First-principles data

Rh2VTe2 [Pnma, No. 62] | r²SCAN+rVV10 | average volume per atom: 20.2 Å^3/atom
La2NiO4 [P4_2/ncm, No. 138] | r²SCAN+U | average volume per atom: 13.7 Å^3/atom; vs measured: volume = 13.51 Å³/atom (diffraction)
Pd7CdAs2 [I4/mmm, No. 139] | r2SCAN | average volume per atom: 16.4 Å^3/atom
Sc3SiSe2 [C2/c, No. 15] | r2SCAN | average volume per atom: 20.5 Å^3/atom
hexagonal BiPO4 [P3121] | HSE06 | average volume per atom: 15.4 Å^3/atom; vs measured: volume = 15.08 Å³/atom (diffraction)
Hf2Sb3Te [Cm, No. 8] | r²SCAN+rVV10 | average volume per atom: 24.6 Å^3/atom
As5Se8 [F-43m, No. 216] | r²SCAN+rVV10 | average volume per atom: 25.8 Å^3/atom
GdIrCu [Imma, No. 74] | r2SCAN | average volume per atom: 17.2 Å^3/atom
epsilon-Cu3Sn [Pmmn] | r²SCAN+rVV10 | average volume per atom: 13.8 Å^3/atom; vs measured: volume = 14.05 Å³/atom (diffraction)
CuHg2InSe4 [I-42m, No. 121] | r²SCAN+rVV10 | average volume per atom: 26.5 Å^3/atom
InP | r2SCAN | average volume per atom: 25.8 Å^3/atom; vs measured: volume = 25.03 Å³/atom (diffraction)
Ti5MoN6 [P6_3/mmc, No. 194] | r2SCAN | average volume per atom: 9.6 Å^3/atom
PrIrBr [P-3m1, No. 164] | r²SCAN+D4 | average volume per atom: 28.7 Å^3/atom
ZrGeTe3 [Pnma, No. 62] | r²SCAN+rVV10 | average volume per atom: 31.8 Å^3/atom
AgInSnS4 [Imma, No. 74] | r2SCAN | average volume per atom: 22.6 Å^3/atom
Ca3MnV4(PO4)8 [C2/m] | r²SCAN+U | average volume per atom: 11.8 Å^3/atom